Computed values

At the BLYP level, Ga3AlP2Sb2 in Cmm2 shows a lowest zone-center optical phonon frequency (negative if imaginary) of 68.30 cm-1.
At the DFT-r2SCAN level, monoclinic Zn2Sn2As3Sb in No. 5 (-2.4% biaxial strain in the (001) plane, other dimensions held) shows a calculated minimum direct energy gap of 0.285 eV.
At the SevenNet-0 (machine-learned potential) level, orthorhombic LuScInF7 in No. 38 shows an E_f of -3.56 eV atom⁻¹.
According to DFT-PBEsol, Pb2Ge2SeTe3 in R-3m has a mean atomic volume of 28.1 Å3/atom.
At the BEEF-vdW level, orthorhombic ZrPdZnIn in No. 44 shows an average DOS within approximately ±0.4 eV of the Fermi level of 0.385 states/eV per atom.
According to DFT-PBEsol, tetragonal InGa2Al2N5 in No. 119 has a Debye temperature ΘD from the average sound velocity of 609.0 K.
According to r2SCAN+D3(BJ)+SOC, trigonal Cu2TiAs2 in No. 164 has an average DOS within approximately ±0.2 eV of the Fermi level of 0.222 states/eV per atom.
At the RPA@r2SCAN level, tetragonal CuNi2Sn in No. 123 (remark: doubtful: the cell and its end members may not have kept one structure) shows an E_mix (ref. Ni3Sn and Cu3Sn, both Pm-3m) of -5.745 meV per atom.
According to DFT-HSE06, monoclinic K3Sc3Se2STe3 in No. 8 (+1.6% uniaxial strain along [100]) has a calculated band-gap energy of 1.65 eV.
At the PET-OMat-S (machine-learned potential) level, L12 NbRu3 (-1.6% biaxial strain in the (111) plane) shows a lowest zone-center optical phonon frequency (negative if imaginary) of 115.4 cm-1.
According to DFT (LDA), trigonal B2Al2P3As in No. 156 has a calculated band-gap energy of 0.39 eV.
At the PET-OMat-S (machine-learned potential) level, Ga2AlAs3 in C2221 shows a shear modulus (VRH average) of 39.45 GPa, a Young's modulus E in the Hill approximation of 97.60 GPa, a ν_VRH of 0.237, a Vickers hardness predicted by an empirical model of 5.958 GPa, an aggregate compressional wave velocity VP of 5.007 km/s and a transverse acoustic velocity vT in polycrystalline form of 2.940 km/s.
According to DFT-HSE06, orthorhombic Mg3Se2Te in No. 44 has a calculated band-gap energy of 2.91 eV.
According to DFT-HSE06, tetragonal YScCd in No. 107 has a calculated band-gap energy of 0.00 eV.
At the PET-OMat-S (machine-learned potential) level, ZnO2 in Pa-3 (+1% biaxial strain in the (001) plane) shows a ΔE vs. the undeformed cell of 1.211 meV per atom and a direction-averaged in-plane stress σip (positive for tension) of 1.859 GPa.
According to OFR2, Cu3Au-type NbIr3 has an average DOS within approximately ±0.2 eV of the Fermi level of 0.380 states/eV per atom and a Fermi-surface average of vF of 6.249 10⁵ m/s.
In the lab, Ba2YTaO6 (Fm-3m) shows a band gap of 4.6 eV (powder, diffuse reflectance). According to DFT-HSE06, monoclinic barium yttrium tantalate in No. 12 has a calculated minimum direct energy gap of 5.088 eV.
According to PET-OMat-S (machine-learned potential), tetragonal ScAsSe in No. 139 has a C44 of 37.74 GPa, a ν_VRH of 0.234, an aggregate compressional wave velocity VP of 5.116 km/s, a transverse acoustic velocity vT in polycrystalline form of 3.013 km/s and a Debye temperature ΘD from the average sound velocity of 366.6 K.
According to DFT-HSE06, Na2HfTeO6 in R-3 has a calculated band-gap energy of 4.96 eV.
At the DFT-HSE06 level, ScGaN2 in P4/nmm shows an E_f of -1.09 eV atom⁻¹.
At the r2SCAN+D4 level, monoclinic calcium peroxide in No. 15 (+3% uniaxial strain along [010]) shows a mean atomic volume of 12.4 Å3/atom.
Experimentally, unstrained InN (wurtzite, P63mc) has a band gap of 0.69 eV (298 K). At the r2SCAN+rVV10 level, B1 indium(III) nitride (-0.5% uniaxial strain along [111]) shows a calculated minimum direct energy gap of 1.296 eV.
According to DFT-PBEsol, monoclinic PbSi3C3Sn in No. 6 (-2% biaxial strain in the (001) plane) has a mean atomic volume of 15.3 Å3/atom.
According to LAK, cubic V2WMo in No. 225 (at 6 GPa) has an average DOS within approximately ±0.2 eV of the Fermi level of 0.835 states/eV per atom and a Fermi-surface average of vF of 5.516 10⁵ m/s.
In experiments on NbSe2 (P63/mmc), the volume is 21.44 Å³/atom (diffraction). According to r2SCAN+D3(BJ), 2H-niobium diselenide has a mean atomic volume of 22.3 Å3/atom.
According to DFT-PBEsol, cubic Ba2LaAsO6 in No. 225 has an average ε∞ of 4.571, a n_avg (long-wavelength limit, mean over directions) of 2.138 and a ne − no of 0.000.
At the DFT-r2SCAN level, monoclinic BeZnCdS2Se in No. 4 shows an E_f of -0.95 eV atom⁻¹.
According to MS0, monoclinic WV2S2Se4 in No. 8 (on the lattice of WMo2S2Se4) has a net magnetization of 0.21 μ_B/atom.
At the DFT-HSE06 level, CsBeSb in P-6m2 shows a calculated minimum direct energy gap of 1.410 eV and a hole effective mass (harmonic mean over directions) of 0.300 m_0.
At the PET-OMat-S (machine-learned potential) level, tetragonal BaSn3Pd in No. 107 shows an E_f of -0.64 eV atom⁻¹.
According to DFT-r2SCAN, Pt3Cd2 in P-3m1 (remark: doubtful: two programs disagree under PBEsol) has an average nearest-neighbor distance ⟨dNN⟩ of 2.819 Å and a unit-cell edge length c of 11.46 Å.
According to DFT-HSE06, orthorhombic CrCo2 in No. 71 (remark: doubtful: the cell isn't fully relaxed) has a net magnetization of 1.21 μ_B/atom.